Calculated properties

- monoclinic lead oxymolybdate (Pb2MoO5) in C2/m, monoclinic, (11-1) surface, Pb-terminated, with O beneath, from the bulk band edges: HSE06 ionization potential 5.52 eV
- triclinic InMnF3 in P-1, triclinic, (001) surface, In-terminated, with F beneath: r2SCAN+U+rVV10 outer atoms move out from slab middle (In) 0.05 Å
- chalcopyrite BeGeAs2, substitutional Al on the Ge site (Al_{Ge}), at the chemical potential limit most favorable to the defect: r2SCAN with HSE06 band edges formation energy with Fermi level in mid gap -0.12 eV
- monoclinic OsNd2NaO6 in P21/c, monoclinic, (010) surface, O-terminated, with O and Nd beneath: r2SCAN (remark: 4f moments left out) moment within spheres of topmost atoms (Os) 1.15 μB
- rocksalt cadmium monoxide: r2SCAN volume 13.0 Å³ per atom [measured: volume = 12.94 Å³/atom (diffraction)]
- Cu0.746Pt0.254 in Fm-3m, cubic, randomly mixed alloy: r2SCAN mixing energy -103.7 meV/atom, interaction parameter -0.547 eV per shared site, density 12.8 g/cm³, volume above Vegard's law 1.9 %
- rhombohedral Pt7Pd2Ca2Sr in R-3m, rhombohedral, neutral missing Pd atom (v_{Pd}), Pd-rich conditions: r2SCAN formation energy 0.87 eV
- monoclinic Sc5S6 in C2/m, monoclinic, (131) surface, Sc5S6-terminated, with Sc5S6 beneath: r2SCAN work function 3.14 eV
- rhombohedral MoLa6O12 in R-3, rhombohedral, substitutional F on the O site (F_{O}), on the 18f position with (x, y, z) = (0.04, 0.18, 0.89): r2SCAN with HSE06 band edges (remark: further charges may be stable) transition level above valence band (+1/0) 2.66 eV, transition level below conduction band (+1/0) 1.06 eV
- triclinic aluminium orthovanadate (AlVO4) in P-1, triclinic, substitutional Si on the vanadium site (Si_{V}), 2i site at (0.2, 0.1, 0.84): r2SCAN with HSE06 band edges (remark: further charges may be stable) emission width at 300 K (electron capture at charge 0) 0.70 eV
- sphalerite-type cadmium(II) selenide: r2SCAN+rVV10 volume 28.4 Å³ per atom [measured: CdSe (P63mc): volume = 28.05 Å³/atom (diffraction)]
- orthorhombic CuHoS2 in Pnma, orthorhombic, missing Cu atom (v_{Cu}), at the chemical potential limit most favorable to the defect: r2SCAN with HSE06 band edges formation energy with Fermi level in mid gap -0.20 eV
- PtTe2F in C2/m: r2SCAN+rVV10 exfoliation energy 30.4 meV/Å², exfoliation energy 108 meV/atom, layer ionisation energy 5.88 eV
- SrHfO3 in Pnma, (010) surface, ending in O over Hf, from the bulk band edges: HSE06 ionization potential 6.69 eV
- orthorhombic CoCs2O3 in Cmce, orthorhombic, (010) surface, Cs-terminated, with O beneath: r2SCAN+U moment within spheres of topmost atoms (O) 0.49 μB, moment within spheres of topmost atoms (Co) 2.84 μB
- Pr5Si2O8(SeO3)3F in P-1, Cl on O's site, site 2i at 0.36 0.67 0.09: r2SCAN with HSE06 band edges (remark: 4f levels left out) transition level above valence band (+1/0) 2.22 eV, transition level below conduction band (+1/0) 3.36 eV, transition level above valence band (0/-1) 2.92 eV, transition level below conduction band (0/-1) 2.66 eV
- monoclinic ZrO2 in P21/c, Al on Zr's site next to Ge on Zr's site: HSE06 (remark: the host may rearrange around Al_Zr–Ge_Zr(+2); the host may rearrange around Al_Zr(+1)) binding energy (positive if they attract) (Al_Zr(+1) + Ge_Zr(+1) → Al_Zr–Ge_Zr(+2)) 0.41 eV
- monoclinic BaFe2Se4O12 in P2/c, monoclinic: r2SCAN+U volume 14.9 Å³ per atom [measured: volume = 14.66 Å³/atom (diffraction)]
- monoclinic GaInAg2Te2Se2 in C2, monoclinic, (110) surface, Se-terminated, with In beneath, from the bulk band edges: r2SCAN+rVV10 ionization potential 5.50 eV
- HgCd2Te2Se in Cmc21, Te on Se's site, in the growth that favours it most: r2SCAN+rVV10 with HSE06 band edges formation energy with Fermi level in mid gap -0.09 eV
- rutile tin(IV) oxide, O vacancy migration, q = +2: r2SCAN (remark: not checked against measurements) migration barrier (one hop, over the second shortest distance, 2.92 Å) 1.37 eV
- zincblende boron monoarsenide, vacancy-assisted diffusion of substitutional Al on B sites, q = -3: r2SCAN (remark: The r2SCAN search in 216 sites also met a path whose top is at only about 3.4 eV) migration barrier (in all three dimensions) 3.68 eV, top of the highest hop in which the guest moves 1.14 eV
- KAuS5 in Ibam, Cl on S's site, site 8j at 0.07 0.16 0: DD-RSH-CAM transition level above valence band (+1/0) 0.99 eV, transition level below conduction band (+1/0) 2.28 eV, transition level above valence band (0/-1) 2.29 eV, transition level below conduction band (0/-1) 0.98 eV
- BaAl(BO3)F2 in P-62c, self-trapped electron: r2SCAN trapping energy 1.10 eV, level below conduction band 3.80 eV, distortion energy 2.70 eV, hopping barrier 1.05 eV
- orthorhombic lithium metatantalate (LiTaO3) in Pnma, orthorhombic, missing Ta atom (v_{Ta}): r2SCAN with HSE06 band edges emission width at 300 K (electron capture at charge -4) 0.75 eV
- monoclinic ordered Hf0.5Zr0.5O2 in P21, monoclinic, substitutional Al on the Hf site (Al_{Hf}): HSE06 transition level above valence band (+1/-1) 1.32 eV, transition level below conduction band (+1/-1) 4.41 eV
- GaTe0.636Se0.364 in P63/mmc, hexagonal, randomly mixed alloy: r2SCAN+rVV10 formation energy -0.49 eV per atom
- Al7BN8 in Cm, Cr on Al's site, site 4b at 0.34 0.24 0.17: HSE06 transition level above valence band (+3/+2) 0.23 eV, transition level below conduction band (+3/+2) 4.83 eV, transition level above valence band (+2/+1) 1.00 eV, transition level below conduction band (+2/+1) 4.06 eV, transition level above valence band (+1/0) 2.15 eV, transition level below conduction band (+1/0) 2.91 eV
- monoclinic K4B10O19H4 in C2/c, monoclinic, substitutional Be on the B site (Be_{B}), 8f site at (0.04, 0.34, 0.83), most favorable growth conditions for the defect: r2SCAN with HSE06 band edges (remark: further charges may be stable) formation energy with Fermi level at valence band top (charge 0) 2.00 eV, formation energy with Fermi level at valence band top (charge -1) 3.78 eV
- trigonal ordered Mg0.5Hg0.5Se in P3m1, trigonal, (10-10) surface, HgSe-terminated, with MgSe beneath, from the bulk band edges: r2SCAN+rVV10 electron affinity 5.33 eV
- 15R-zinc monosulfide, H interstitial (H_{i}), at the chemical potential limit most favorable to the defect: r2SCAN with HSE06 band edges formation energy with Fermi level in mid gap 2.16 eV
- tetragonal In3Sr5 in I4/mcm, tetragonal, (001) surface, terminated by a half layer of In, with 2 Sr beneath: r2SCAN work function 2.95 eV